Q: What does r2SCAN+D3(BJ) give for Hf2SnS4Se2 (P3m1, trigonal)?
A: The hole eff. mass (directional harmonic avg.) is 0.341 m_e.

Q: What does r2SCAN give for orthorhombic Bi2Se3 (Pnma) (+1.5% uniaxial strain along [010])?
A: The electron effective mass is 0.34 m_e.
In experiments on unstrained Bi2Se3 (R-3m), the electron mass is 0.155 m_e.

Task: estimate the rev-vdW-DF2 result for CaS2C2O6F6 (R-3, rhombohedral) (remark: doubtful).
Answer: hole eff. mass (directional harmonic avg.) 5.238 m_e

Task: estimate the r2SCAN result for Co2NiPd2Al5 (P-1, triclinic).
Answer: heat of formation -0.6 eV atom⁻¹

Q: What does HSE06 give for Pt3C (P6322, hexagonal)?
A: The near-Fermi-level density of states (DOS, window half-width ≈ 0.2 eV) is 0.387 states/eV per atom.

Task: estimate the PBEsol result for Ag4Ga3 (I4mm, tetragonal) (remark: doubtful).
Answer: near-Fermi-level density of states (DOS, window half-width ≈ 0.2 eV) 0.384 states/eV per atom

Task: estimate the LAK result for SrMg2InGe (I4mm) (at 4.5 GPa).
Answer: computed E_g 0.0 eV

Task: estimate the OFR2 result for Lu3C2 (P-3m1, trigonal).
Answer: heat of formation -0.5 eV atom⁻¹

Q: What does LDA give for TiTa (Pmmn, orthorhombic)?
A: The near-Fermi-level density of states (DOS, window half-width ≈ 0.2 eV) is 1.430 states/eV per atom.

Q: What does LDA give for wurtzite GaAs (P63mc) (+3% biaxial strain in the (11-20) plane)?
A: The V/N is 23 Å³ per atom.
In experiments on unstrained GaAs (F-43m), the volume is 22.59 Å³/atom (diffraction).

Task: estimate the DD-r2SCANH result for InTeO3H (P-1, triclinic).
Answer: computed E_g 3.7 eV

Q: What does PBEsol give for HNiOF (R3m) (spins parallel)?
A: The largest on-site spin moment is 1.600 Bohr magnetons.

Q: What does GLLB-SC give for chalcopyrite AgGaSe2 (I-42d)?
A: The computed E_g is 1.1 eV.
Experimentally, AgGaSe2 (I-42d) has a band gap of 1.7 eV (optical absorption edge).

Task: estimate the PBEsol result for ScTi2VO6 (R3) (R3 order with 100% unlike pairs).
Answer: net spin moment 0.2 μB per atom

Task: estimate the PET-OMat-S (machine-learned potential) result for La3NiGa5 (P-62m).
Answer: bulk elastic modulus 62 GPa

Q: What does PBEsol+SOC give for carbon (Fd-3m, cubic)?
A: The V/N is 6 Å³ per atom.
Experiment gives C (Fd-3m) a volume of 5.67 Å³/atom (303 K, diffraction).